Computed values

LAK gives NbSeBr (F-43m, No. 216) a calculated band gap of 0.00 eV.

PBE+D3(BJ) gives a sheet of 3R-MoSSe (R3m, No. 160) (number of layers: 5) a calculated band gap of 0.00 eV. When MoSSe (P3m1) is measured, the optical gap is 1.68 eV (film, 1 layer, photoluminescence).

LDA gives ordered Al0.25In0.5Ga0.25As (P-42m, No. 111) a calculated band gap of 0.25 eV.

r2SCAN+SOC gives the (010) surface of PtPdSi2 (Pmc21) (18.0 Å film) a calculated band gap of 0.00 eV.

HSE06 gives H4MnO2Cl2 (C2/m) a calculated band gap of 5.00 eV.

HSEsol gives CuNi2I6 (C2/m) (remark: not the ground state) a calculated band gap of 0.00 eV.

rSCAN predicts that ordered In0.8Ga0.2P0.2As0.8 (Cm, No. 8) has a calculated band gap of 0.00 eV.

PBE gives the (11-20) surface of ordered In0.5Ga0.5As0.5Sb0.5 (P3m1, No. 156) (d_slab = 4.4 Å) a calculated band gap of 1.48 eV.

PBE predicts that InGaAlAs3 (Pm, No. 6) has a calculated band gap of 0.44 eV.

optB88-vdW predicts that Mg6ZnCdS8 (P-1) has a calculated band gap of 1.64 eV.

rev-vdW-DF2 gives CoO8I2 (R-3, No. 148) a calculated band gap of 0.00 eV.

r2SCAN+rVV10 predicts that a sheet of 1T-PtSe2 (P-3m1, No. 164) (number of layers: 2) has a calculated band gap of 0.36 eV. In experiments on PtSe2 (1T, P-3m1), the optical gap is 0.75 eV (few layers, 2 layers, 300 K, spectroscopic ellipsometry).

HSE06+D3(BJ) predicts that Mg2GeSe4 (C2, No. 5) has a calculated band gap of 2.43 eV. Experimentally, Mg2GeSe4 (orthorhombic, Pnma) has a band gap of 2.02 eV (single crystal).

HSE06@PBE gives Cs2RbI3 (I4/mmm, No. 139) a calculated band gap of 4.86 eV.

HSE06 gives the (110) surface of c-BN (d_slab = 8.9 Å) a calculated band gap of 3.72 eV. Experiment gives bulk BN (cubic, F-43m) a band gap of 6.4 eV.

r2SCAN+SOC gives a sheet of TaTi2Se6 (C2/m, No. 12) (1-layer slab) a calculated band gap of 0.00 eV.

PBEsol+D3(BJ) gives the (100) surface of Ga3Al2As5 (Imm2) (8.1 Å film) a calculated band gap of 1.08 eV. Experiment gives Al0.40Ga0.60As (alloy, F-43m) a band gap of 1.92 eV (film, 296 K, band-edge photoluminescence peak energy, composition by AES).

PBE predicts that the (110) surface of half-Heusler LiCdAs (F-43m) (4.5 Å film) has a calculated band gap of 1.00 eV.

vdW-DF-cx gives Sc2Ge2S5 (P-3m1, No. 164) a calculated band gap of 0.95 eV.

PBEsol gives the (100) surface of FeCoAs2 (Pmn21, No. 31) (d_slab = 5.1 Å) (remark: doubtful) a calculated band gap of 0.00 eV.

rVV10 gives WIr2 (Fd-3m, No. 227) a calculated band gap of 0.00 eV.

HSE06@PBE gives a sheet of BiInSe3 (R3m, No. 160) (number of layers: 3) a calculated band gap of 0.93 eV. In experiments on BiInSe3 (alloy, R-3m), the band gap is 0.85 eV (film, optical).

PBE predicts that the (001) surface of monoclinic HfO2 (P21/c) (7.8 Å film) (remark: doubtful: the cells may differ in a second way, such as a distortion that only some of them made, so their differences needn't come from the stated change) has a calculated band gap of 4.18 eV. Experiment gives bulk HfO2 (monoclinic, P21/c) a band gap of 5.7 eV.

HSE06@PBE predicts that a (010) film of Si2N2O (thickness ~8 Å, P replacing the outermost N atoms) has a calculated band gap of 2.40 eV.

PBE+D3(BJ) predicts that a (001) film of AlCu (~13 Å thick, indexed on the ordered crystal's axes) has a calculated band gap of 0.00 eV.

r2SCAN+rVV10 predicts that 2H-SnS2 (P-3m1) has a calculated band gap of 1.52 eV. Experiment gives it a band gap of 2.31 eV.

HSE06@PBE gives ordered Cd0.2Mg0.8Te (Cm, No. 8) a calculated band gap of 2.47 eV.

PBEsol predicts that the (001) surface of PdAu2 (I4/mmm) (5.9 Å film) has a calculated band gap of 0.00 eV.

PBE gives a sheet of ordered InBr0.25Cl0.75 a calculated band gap of 2.53 eV.

PBE+SOC predicts that the (110) surface of B2 KI (d_slab = 15.4 Å) has a calculated band gap of 3.03 eV. Experimentally, bulk KI (Fm-3m) has a band gap of 6.34 eV.

HSE06 predicts that the (11-20) surface of Al5P3N2 (R3m, No. 160) (d_slab = 7.2 Å) has a calculated band gap of 2.32 eV.

HSE06 gives the (11-20) surface of delafossite AgRhO2 (R-3m, No. 166) (d_slab = 9.3 Å) a calculated band gap of 1.34 eV. Experimentally, bulk AgRhO2 (R-3m) has a band gap of 1.7 eV (powder, diffuse reflectance).